K<sub>8</sub>FeW<sub>3</sub>O<sub>16</sub> (No. 10); r²SCAN+U; computed energy gap: 2.3 eV
NaCl-type RaO; HSE06; computed energy gap: 3.1 eV
TlCa2W2ReO12 (C2/c); r2SCAN; computed energy gap: 2.9 eV
LiCu3SiTe2Se2 (Pnma); HSE06; computed energy gap: 1.4 eV
CuZn<sub>23</sub>Mo<sub>7</sub>TcN<sub>32</sub> (No. 8); r²SCANh; computed energy gap: 1.6 eV
SrY4Si3O13 (P21/m); HSE06; computed energy gap: 6.0 eV
LiBS<sub>2</sub> (No. 122); DD-RSH-CAM; computed energy gap: 4.0 eV
orthorhombic SiP<sub>2</sub> (No. 62); HSE06; computed energy gap: 2.1 eV [measured: optical gap = 2.06 eV (5.5 K, A-exciton photoluminescence)]
BeSi<sub>4</sub>O<sub>9</sub> (No. 5); HSE06; computed energy gap: 7.5 eV
Sr2Ti2As2OF2 (I4/mmm); HSE06; computed energy gap: 0.5 eV
Y<sub>2</sub>Te<sub>2</sub>O<sub>7</sub> (No. 13); DD-RSH-CAM with spin-orbit coupling; computed energy gap: 4.1 eV
BiGaF8 (C2/m); DD-r²SCANH with spin-orbit coupling; computed energy gap: 8.2 eV
LaNiC<sub>2</sub> (No. 38); optB86b-vdW; computed energy gap: 0.0 eV [measured: band gap = 0 eV (a metal, no gap)]
Pb2ZnSi2O7 (P-421m); HSE06; computed energy gap: 4.2 eV
LiScS2 (Pmmn); DD-r²SCANH; computed energy gap: 2.8 eV
Li<sub>3</sub>TlF<sub>6</sub> (No. 14); HSE06; computed energy gap: 5.4 eV